Calculated properties

Ba$_3$SrAsBiO (Imm2) was studied in SevenNet-l3i5 (machine-learned potential), where its transverse elastic wave velocity in the polycrystal equals 1.404 km s⁻¹ and its Debye temperature from elastic constants equals 142.6 K.
ZnTiO3 (P-1) (+2% biaxial strain in the (001) plane) was studied in PBEsol, where its min. optical phonon freq. at Γ (imag. as negative) equals 61.39 cm-1, its mean electronic dielectric constant ε$_∞$ equals 4.016 and its orientationally averaged refractive index in the long-wavelength limit equals 2.004.
Within r2SCAN, CsLaSe$_2$O$_8$ (P$\bar{3}$m1) (in the unit cell of CsLaS$_2$O$_8$) is found to have a mean nearest-neighbor separation of 1.826 Å and a mean bond length between the Se site and its 4 nearest neighbours of 1.636 Å.
Within optB88-vdW, Rb$_4$HIBr$_2$ (P2/m) (remark: doubtful) is found to have an effective mass of electrons of 1.06 m_e.
Within evGW@r²SCAN, zinc metasilicate (Ibam) is found to have a calculated smallest valence-to-conduction band gap at the same k-point of 7.496 eV.
Sc$_2$SSe$_2$ (R$\bar{3}$m) was studied in HSE06+D3, where its mean atomic volume equals 23 A^3/atom.
Within PBEsol, Ti$_2$TaAl (Fm$\bar{3}$m) is found to have a compression modulus of 144 GPa.
Within PET-OMAD-S (machine-learned potential), Ti$_3$VC$_2$Sb$_2$ (P3m1) is found to have an elastic tensor component C$_{44}$ of 97.92 GPa, a Poisson's ratio from the Hill-averaged bulk and shear moduli of 0.272, an isotropic aggregate V$_P$ of 6.163 km s⁻¹, a transverse elastic wave velocity in the polycrystal of 3.449 km s⁻¹ and a Debye temperature from elastic constants of 472.6 K.
Within RPA@r²SCAN, cadmium orthogermanate (I$\bar{4}$2m) is found to have a heat of formation of -1.5 eV per atom.
FePtNi (I4mm) (+2.4% (110) biaxial strain, out-of-plane dimension fixed) was studied in r2SCAN, where its net magnetization equals 1.4 μB/atom.
InAlP$_2$ (I$\bar{4}$2d) (-3% biaxial strain parallel to (001)) was studied in PET-OMat-S (machine-learned potential), where its mean atomic volume equals 23 A^3/atom.
WNbS$_2$Se$_2$ (R3m) was studied in r²SCAN+rVV10, where its density equals 6.902 g/cm^3, its mean nearest-neighbor separation equals 2.482 Å, its lattice parameter along the a axis equals 3.318 Å, its c lattice constant equals 37.77 Å and its mean bond length between the Nb site and its 6 nearest neighbours equals 2.519 Å.
AlScZr$_2$ (Pmm2) was studied in PBEsol, where its min. optical phonon freq. at Γ (imag. as negative) equals 124.8 cm-1.
Measurements on ZnZr (Pm-3m) find a volume of 18.56 Å³/atom (diffraction). Within PET-OMat-S (machine-learned potential), ZnZr (P$\bar{3}$m1) is found to have a mean atomic volume of 20 A^3/atom.
Within TPSS, Ti$_4$N (Cmmm) is found to have a heat of formation of -0.8 eV per atom.
Al$_2$B$_3$N$_5$ (I$\bar{4}$m2) (under an applied pressure of 2 GPa) was studied in r2SCAN, where its static relative permittivity equals 9.
Within LDA, Ti$_2$ZnSn (P4/mmm) (in the unit cell of Ti$_2$ZnAl) is found to have a D(E) averaged from about 0.2 eV below to about 0.2 eV above E$_F$ of 0.809 states/eV per atom and a mean Fermi speed of 3.192 10⁵ m/s.
InGa$_5$NPSb$_4$ (Pmm2) was studied in PET-OMat-S (machine-learned potential), where its compression modulus equals 54 GPa.
Within r²SCAN+D3(BJ), AgAuAl$_2$O$_4$ (P$\bar{6}$m2) (uniaxial [0001] strain of +1%) is found to have a calculated smallest valence-to-conduction band gap at the same k-point of 2.244 eV.
La$_5$YAu$_4$Hg$_2$ (I4mm) was studied in PET-OMat-S (machine-learned potential), where its min. optical phonon freq. at Γ (imag. as negative) equals 20.66 cm-1.
MgGa$_2$GeN$_4$ (I$\bar{4}$2m) (uniaxial ε_[001] = -1.5%, ε$_⊥$ = 0) was studied in PBEsol, where its min. optical phonon freq. at Γ (imag. as negative) equals 204.0 cm-1.
Within HSE06, In4NSb3 (R3m) is found to have a D(E) averaged from about 0.2 eV below to about 0.2 eV above E$_F$ of 0.133 states/eV per atom.
Within PBEsol, K2Li2ThO4 (C2/m) (-2.25% biaxial strain in the (001) plane) is found to have a distance from Li to its farthest first-shell neighbor of 2.094 Å.
Within r²SCAN+D3(BJ), InGaSe$_2$Te (Cm) (-0.75% biaxial strain parallel to (001)) (remark: without LO-TO splitting) is found to have a highest-frequency Γ mode without LO–TO splitting of 301 cm-1.